Computed values

| Formula | Symmetry | Case | Theory | Remark | Result | experiment |
|---|---|---|---|---|---|---|
| monoclinic IrCo | C2/m | - | PBE | - | density of states within about 0.2 eV of the Fermi level 1.267 states/eV per atom; mean Fermi velocity 3.012 10⁵ m/s; spin polarisation near the Fermi level 1.15 %; largest spin moment on one atom 1.480 μB | - |
| hexagonal TaW4CN4 | P-6m2 | (0001) in-plane biaxial strain of +1% | PBE | doubtful: the k-mesh, or the interpolation on it, may be too coarse | density of states within about 0.2 eV of the Fermi level 0.395 states/eV per atom | - |
| monoclinic Mg2CuGeO4 | Cm | - | rev-vdW-DF2 | - | density of states within about 0.2 eV of the Fermi level 0.322 states/eV per atom | - |
| MoReTe4 | - | 2D sheet | r2SCAN | - | density of states within about 0.2 eV of the Fermi level 0.334 states/eV per atom | - |
| trigonal Zr3Se5Te | P3m1 | - | r2SCAN+rVV10 | doubtful | density of states within about 0.2 eV of the Fermi level 0.094 states/eV per atom | - |
| hcp Os | - | - | PBE | - | density of states within about 0.2 eV of the Fermi level 0.602 states/eV per atom; mean Fermi velocity 7.797 10⁵ m/s; shear modulus (Hill average) 271.6 GPa; Young's modulus (Hill average) 669.6 GPa; elastic constant C11 762.1 GPa; elastic constant C12 233.0 GPa | shear modulus 275.2 GPa (single crystal, Hill average of measured single-crystal constants), Young's modulus 620 GPa (hexagonal, 298 K), C11 749.5 GPa (single crystal, 300 K), C12 229.9 GPa (single crystal, 300 K) |
| cubic AlCu | Pm-3m | - | PBE | - | density of states within about 0.2 eV of the Fermi level 0.339 states/eV per atom; mean Fermi velocity 9.041 10⁵ m/s; energy relative to the P-1 structure 68.91 meV/atom | - |
| tetragonal MnCo6Pt | P4/mmm | uniaxially strained by +2% along [110], zero transverse strain | PBEsol | doubtful | density of states within about 0.2 eV of the Fermi level 1.150 states/eV per atom; spin polarisation near the Fermi level -58.28 %; largest spin moment on one atom 2.605 μB; energy relative to the unstrained cell 5.758 meV/atom; uniaxial stress, positive in tension 7.971 GPa | - |
| cubic NiSi2 | Fm-3m | - | r2SCAN+rVV10 | - | density of states within about 0.2 eV of the Fermi level 0.271 states/eV per atom; mean Fermi velocity 6.706 10⁵ m/s | - |
| hexagonal PdSi | P6_3/mmc | - | LDA | - | density of states within about 0.2 eV of the Fermi level 0.449 states/eV per atom; mean Fermi velocity 7.257 10⁵ m/s; energy relative to the P213 structure -21.63 meV/atom | - |
| tetragonal PdPt3 | P4/mmm | - | PBE | - | density of states within about 0.2 eV of the Fermi level 1.756 states/eV per atom; mean Fermi velocity 3.313 10⁵ m/s | - |
| CoAl | R-3m | +1.5% uniaxial strain along [11-20], other dimensions held | LDA | - | density of states within about 0.2 eV of the Fermi level 0.976 states/eV per atom; mean Fermi velocity 3.283 10⁵ m/s; spin polarisation near the Fermi level -18.16 %; largest spin moment on one atom 0.543 μB | - |
| tetragonal Sr2ZrNbO6 | P4/mmm | - | PBE+U | - | density of states within about 0.2 eV of the Fermi level 0.230 states/eV per atom | - |
| tetragonal SrAl2SnO6 | P4/mmm | pressurized to 8 GPa | r2SCAN | - | density of states within about 0.2 eV of the Fermi level 0.075 states/eV per atom | - |
| monoclinic V3Mn3Si2 | Pm | - | revPBE | - | density of states within about 0.2 eV of the Fermi level 0.836 states/eV per atom | - |
| tetragonal Hf2CN | P4/mmm | - | AM05 | - | density of states within about 0.2 eV of the Fermi level 0.214 states/eV per atom; mean Fermi velocity 9.219 10⁵ m/s | - |
| hexagonal Cr3Pt | P6_3/mmc | - | AM05 | - | density of states within about 0.2 eV of the Fermi level 1.052 states/eV per atom | - |
| Ti2CGe MAX phase | P6_3/mmc | +2% uniaxial strain parallel to [0001] | PBEsol | doubtful | density of states within about 0.2 eV of the Fermi level 0.390 states/eV per atom | - |
| tetragonal CdSnS2 | P4/nmm | - | LDA | - | density of states within about 0.2 eV of the Fermi level 0.215 states/eV per atom | - |
| cubic SrRuO3 | - | - | PBE | - | density of states within about 0.2 eV of the Fermi level 0.520 states/eV per atom; spin polarisation near the Fermi level 4.51 %; largest spin moment on one atom 1.032 μB | SrRuO3 (Pnma): ordered moment 1.4 μB (for Ru, neutron powder diffraction) |
| cubic V2Ni | Fm-3m | pressurized to 3 GPa | LDA | - | density of states within about 0.2 eV of the Fermi level 1.711 states/eV per atom; mean Fermi velocity 2.602 10⁵ m/s | - |
| tetragonal NbRu | - | pressurized to 15 GPa | PBEsol | doubtful: the average over energy may be far from the value at the Fermi level itself, and can even change the other way | density of states within about 0.2 eV of the Fermi level 1.098 states/eV per atom | - |
| hexagonal HfCrN2 | P-6m2 | in the HfWN2 lattice | PBEsol | doubtful | density of states within about 0.2 eV of the Fermi level 0.424 states/eV per atom; mean Fermi velocity 1.508 10⁵ m/s | - |
| Nb2Mo2Se5S | Pm | +2.4% biaxial strain in the (001) plane | r2SCAN+rVV10 | doubtful: the average over energy may be far from the value at the Fermi level itself, and can even change the other way | density of states within about 0.2 eV of the Fermi level 0.365 states/eV per atom | - |
| hexagonal BiTaAs2Cl2 | P-6m2 | - | PBEsol | - | density of states within about 0.2 eV of the Fermi level 0.498 states/eV per atom | - |
| monoclinic ZrHfGe2Si2 | C2 | - | WC | - | density of states within about 0.2 eV of the Fermi level 0.313 states/eV per atom | - |
| hexagonal BaVSe3 | - | antiferromagnetic order between adjacent (0001) planes | PBE | - | density of states within about 0.2 eV of the Fermi level 0.996 states/eV per atom; largest spin moment on one atom 0.862 μB; energy relative to the ferromagnetic start 57.51 meV per V atom | - |
| GeHfCSn | R3m | - | PBEsol | - | density of states within about 0.2 eV of the Fermi level 0.382 states/eV per atom | - |
| NbWS2Se2 | - | 2D sheet, both in-plane lattice constants changed by +1.5% | LDA | - | density of states within about 0.2 eV of the Fermi level 0.475 states/eV per atom | - |
| rhombohedral B2Al2Sb3As | R3m | - | PBE+D3 | - | density of states within about 0.2 eV of the Fermi level 0.088 states/eV per atom | - |
| orthorhombic HfNb2WN4 | Pmm2 | - | PBE | - | density of states within about 0.2 eV of the Fermi level 0.198 states/eV per atom | - |
| tetragonal CaTi2Sn2 | P4/nmm | - | SCAN | doubtful | density of states within about 0.2 eV of the Fermi level 0.956 states/eV per atom; spin polarisation near the Fermi level 74.54 % | - |